{"formula": "MgCd2HgS4", "sg": "I-42m", "xc": "PBEsol", "ΔH_f [eV atom⁻¹]": -0.7}
{"formula": "Ta2PdSi2", "sg": "#127", "xc": "SevenNet-l3i5 (machine-learned potential)", "frequency of the lowest Γ-point optical mode (negative values denote imaginary frequencies) [cm⁻¹]": 68.86}
{"formula": "KTaO3 (potassium metatantalate)", "sg": "#221", "case": "biaxially strained by -1% in the (110) plane", "measured": "unstrained KTaO3 (Pm-3m): smallest direct gap = 4.35 eV (single crystal, spectroscopic ellipsometry)", "xc": "LDA", "computed direct band gap [eV]": 2.610}
{"formula": "Pd2PtAuZn", "sg": "#63", "xc": "PET-OMat-S (machine-learned potential)", "frequency of the lowest Γ-point optical mode (negative values denote imaginary frequencies) [cm⁻¹]": 70.54}
{"formula": "Fe3Pd4", "sg": "#146", "xc": "PBEsol+DMFT", "largest persistent d-electron local moment in the paramagnet [μ_B]": 2.815, "largest instantaneous d-shell magnetic moment [μ_B]": 2.944}
{"formula": "MgGa2GeN4", "sg": "#25", "xc": "RPA@r2SCAN", "ΔE vs. I-42m order [meV atom⁻¹]": 59.68}
{"formula": "Ba2GaAl", "sg": "R3m", "xc": "HSE06", "remark": "doubtful", "electronic density of states near the Fermi level (within about 0.2 eV) [states/eV per atom]": 0.348, "Fermi velocity averaged over the Fermi surface [10⁵ m/s]": 3.738}
{"formula": "ordered Hf0.25Zr0.75Se1.5Te0.5", "sg": "#156", "case": "pressurized to 3 GPa", "xc": "r2SCAN+D3(BJ)", "lattice parameter a [Å]": 3.759, "c-axis length [Å]": 24.30, "mass density [g cm⁻³]": 6.596, "mean nearest-neighbour distance [Å]": 2.695, "minimum first-shell coordination distance d_min of Zr [Å]": 2.646, "longest Zr–X distance (X = first-shell neighbor) [Å]": 2.878}